When BaIn2 in P4/nmm is calculated with RPBE, the heat of formation is -0.5 eV/atom.
We ran rev-vdW-DF2 on PtSeTe in P3m1, no. 156 and found that its heat of formation is -0.3 eV/atom.
When InGaNAs in P3m1, no. 156 is calculated with PBEsol, the heat of formation is -0.1 eV/atom.
We ran PET-OMat-S (machine-learned potential) on TaSiC2 in P3m1 and found that its heat of formation is 0.0 eV/atom.
When Zr$_{2}$SnBaO$_{6}$ in Amm2, no. 38 is calculated with r²SCAN (remark: doubtful: it includes the strain energy of another functional's geometry), the heat of formation is -3.1 eV/atom.
We ran BLYP on Ba4SrZr5O15 in Cmmm (remark: doubtful: it includes the strain energy of another functional's geometry) and found that its heat of formation is -3.5 eV/atom.
When Pt3Al in Pm-3m is calculated with SevenNet-l3i5 (machine-learned potential), the heat of formation is -0.7 eV/atom. Measurements on Pt3Al (P4/mbm) find a formation enthalpy of -280 kJ/mol (quoted from the de Boer 1988 and Pretorius 1991 compilations).
We ran MACE-MPA-0 (machine-learned potential) on SnSi$_{7}$ in P$\bar{4}$3m, no. 215 and found that its heat of formation is 0.1 eV/atom.
We ran SevenNet-0 (machine-learned potential) on Ga2AlInO6 in R3, No. 146 and found that its heat of formation is -2.1 eV/atom.
We ran PET-MAD-S 1.6 (machine-learned potential) on CdAg$_{2}$Sc in Fm$\bar{3}$m, no. 225 and found that its heat of formation is -0.2 eV/atom.
We ran PET-OMAD-S+D3(BJ) (machine-learned potential) on AlB$_{5}$N$_{6}$ in Amm2, no. 38 and found that its heat of formation is -1.1 eV/atom.
When TiSiO$_{4}$ (titanium orthosilicate) in P$\bar{4}$2$_{1}$m, no. 113 is calculated with SevenNet-0 (machine-learned potential), the heat of formation is -2.8 eV/atom.
When ZrSi5N8 in I-4 is calculated with LDA, the heat of formation is -1.3 eV/atom.
When Mo$_{2}$W$_{2}$Ge$_{3}$Si$_{5}$ in Pm, no. 6 is calculated with MS2 (remark: doubtful: it includes the strain energy of another functional's geometry), the heat of formation is -0.2 eV/atom.
We ran MACE-MPA-0 (machine-learned potential) on ZnNaP in P4/nmm, no. 129 and found that its heat of formation is -0.4 eV/atom.
When NbTaC in P3m1, no. 156 is calculated with PBEsol, the heat of formation is -0.6 eV/atom.
We ran PBE on WHfO$_{5}$ in I4mm, no. 107 (remark: doubtful: it includes the strain energy of another functional's geometry) and found that its heat of formation is -2.6 eV/atom.
We ran PBEsol on Pt$_{3}$CaSrO$_{8}$ in R3m, no. 160 and found that its heat of formation is -1.4 eV/atom.
When GaAlNP in Pmm2 is calculated with AM05, the heat of formation is -0.5 eV/atom.
When GeSiO4 in P-6m2 is calculated with RPBE (remark: doubtful: it includes the strain energy of another functional's geometry), the heat of formation is -1.9 eV/atom.
When V$_{2}$CuRb$_{2}$O$_{7}$ in Cc, no. 9 is calculated with PBE+U, the heat of formation is -2.1 eV/atom.
We ran LDA on Zn$_{2}$CdMgO$_{4}$ in P3m1, no. 156 and found that its heat of formation is -1.9 eV/atom.
When CdPbSSe in R3m, no. 160 is calculated with SevenNet-l3i5 (machine-learned potential), the heat of formation is -0.5 eV/atom.
When BiSb (bismuth antimonide) in F$\bar{4}$3m, no. 216 is calculated with PBE+D3(BJ), the heat of formation is 0.4 eV/atom.
We ran LDA on Al$_{3}$GaAs$_{4}$ in Amm2, no. 38 (remark: doubtful: it includes the strain energy of another functional's geometry) and found that its heat of formation is -0.4 eV/atom.
We ran PBE on Ni$_{2}$P (dinickel phosphide) in P$\bar{6}$2m, no. 189 (remark: doubtful: it includes the strain energy of another functional's geometry) and found that its heat of formation is -0.5 eV/atom. In the lab, Ni2P (P-62m) shows a formation enthalpy of -44 kcal/mol (298 K).
We ran LDA on MoSnS$_{4}$ in P2/m, no. 10 (remark: doubtful: it includes the strain energy of another functional's geometry) and found that its heat of formation is -0.6 eV/atom.
When rock-salt germanium monosulfide in Fm$\bar{3}$m, no. 225 is calculated with MS2, the heat of formation is -0.2 eV/atom. Experimentally, GeS (orthorhombic, Pnma) has a formation enthalpy of -69 kJ/mol.
We ran rev-vdW-DF2 on PbMgO$_{2}$ in P4mm, no. 99 and found that its heat of formation is -1.9 eV/atom.
We ran PBE on Y2C3 in I-43d (remark: doubtful: it includes the strain energy of another functional's geometry) and found that its heat of formation is -0.4 eV/atom.
When RbAgS in I4/mmm is calculated with PW91 (remark: doubtful: it includes the strain energy of another functional's geometry), the heat of formation is -0.7 eV/atom.
When RuIrCuNi in P4mm is calculated with SevenNet-l3i5 (machine-learned potential), the heat of formation is 0.1 eV/atom.